Computed values

WNb2CN2 [P3m1], (11-20) surface, film 8.8 angstroms in thickness; PBE; average nearest-neighbor distance ⟨d$_{NN}$⟩ 2.136 Å; geometric slab thickness excluding atomic radii 7.305 Å; min. internuclear distance 2.021 Å
Janus SnSSe [P3m1], sheet, 2 layers; r²SCAN+rVV10 (remark: doubtful); electron affinity χ 5.11 eV
PdSe2 [Pa-3], (111) surface, 7.3 Å film; PBE; workfunction 5.42 eV [measured: PdSe2 (puckered pentagonal layered, Pbca): work function 4.88 eV (film, 20 layers, Kelvin probe force microscopy)]
SnGeSSe$_{3}$ [Pm, #6]; PET-MAD-S 1.6+D3(BJ) (machine-learned potential); formation enthalpy -0.32 eV atom⁻¹
NiAl [R$\bar{3}$m, #166], (10$\bar{1}$0) surface, 4.7 Å thick film; r2SCAN; computed electronic band gap 0.00 eV [measured: bulk NiAl (CsCl structure, Pm-3m): band gap 0 eV (metallic, no gap)]
WMoO4 [P-6m2], Sb substituting for W, 1 in 4; LDA (remark: doubtful); total magnetic moment per cell 0.013 μB; largest atomic spin magnetic moment 0.001 μB
ZrSnS2Se2 [Pm], sheet, 2 layers; HSE03 (remark: doubtful: so small a gap may close between the k-points); computed electronic band gap 0.04 eV
LaGaO$_{3}$ [Imma, #74], neutral vacancy on the La sublattice (VLa), simulation box of 30 atoms; r2SCAN; computed widest band gap in the vicinity of the Fermi level 3.716 eV; computed highest occupied to lowest unoccupied eigenvalue gap 0.232 eV [measured: undoped LaGaO3 (orthorhombic perovskite, Pnma): band gap 4.4 eV]
Hf$_{2}$ZrS$_{6}$ [C2/m, #12], nanosheet, layer number N = 1; HSE06@PBE; computed electronic band gap 2.09 eV
CrW [Pm$\bar{3}$m, #221]; r2SCAN (remark: doubtful); DOS within ~0.4 eV of E$_{F}$ 0.477 states/eV per atom; direction-averaged Drude plasma frequency 4.837 eV; direction-averaged ρλ 12.62 10⁻¹⁶ Ω m²; ΔE$_{mix}$ vs. Im$\bar{3}$m Cr and Im$\bar{3}$m W 14.68 meV/atom
SrH$_{2}$ [Fm$\bar{3}$m, #225]; PBE; volume per atom 16.9 Å³/atom [measured: SrH2 (Pnma): volume 14.93 Å³/atom (293 K, diffraction)]
rock-salt TlBr [Fm-3m], (001) surface, 10.2 Å film; PBE; VBM depth below vacuum 5.49 eV
alpha-RbAlF$_{4}$ [P4/mbm, #127], substitutional Cd impurity at the Al site (CdAl), 1 of 4 replaced; PBE; substitutional energy 8.45 eV
In$_{3}$Al$_{2}$GaS$_{6}$, nanosheet; PBEsol (remark: doubtful: the cell and its end members may not have kept one structure); mixing enthalpy ΔH$_{mix}$ with respect to InGaS$_{2}$ and InAlS$_{2}$ in the same 2D structure -3.141 meV/atom
scheelite-type PbWO4 [I41/a], (001) surface, 8.7 Å film; LDA; computed electronic band gap 2.72 eV [measured: bulk PbWO4 (I41/a): band gap 4.7 eV (thermoluminescence and photocurrent)]
BaSrZn$_{2}$O$_{2}$S$_{2}$ [Amm2, #38]; PBEsol; mean Ba–neighbor distance (4 nearest neighbors) 2.811 Å
Ge [C2/m, #12]; r2SCAN; mean Ge–neighbor distance (4 nearest neighbors) 2.461 Å
RuB2 [Pmmn], (100) surface, 11.4 Å film; PET-OMat-S (machine-learned potential); surface energy γ 2.38 J/m²
Fe$_{3}$Co$_{2}$Ni [P4/mmm, #123], (110) surface, 4.1 Å thick film; PBEsol; magnetic moment 2.14 μ_B/atom
CdO [Fm$\bar{3}$m, #225], (110) surface, 8.3 Å thick film; r²SCAN+rVV10; workfunction 4.96 eV
Si2GeSn [P-4m2], neutral Ge vacancy, 32-atom cell, from the pure elements; r2SCAN; formation enthalpy 3.79 eV
Sc2PBrCl2 [P4/mmm]; PET-MAD-S 1.6 (machine-learned potential); formation enthalpy -1.78 eV atom⁻¹
ordered InP$_{0.5}$Sb$_{0.5}$ [R3m, #160], substitutional Sn impurity at the Sb site (SnSb), 1 of 7 replaced; LDA (remark: doubtful: it includes the strain energy of another functional's geometry); substitutional energy 0.69 eV
IrWO$_{5}$ [Amm2, #38]; PET-OMat-S (machine-learned potential); volume per atom 13.6 Å³/atom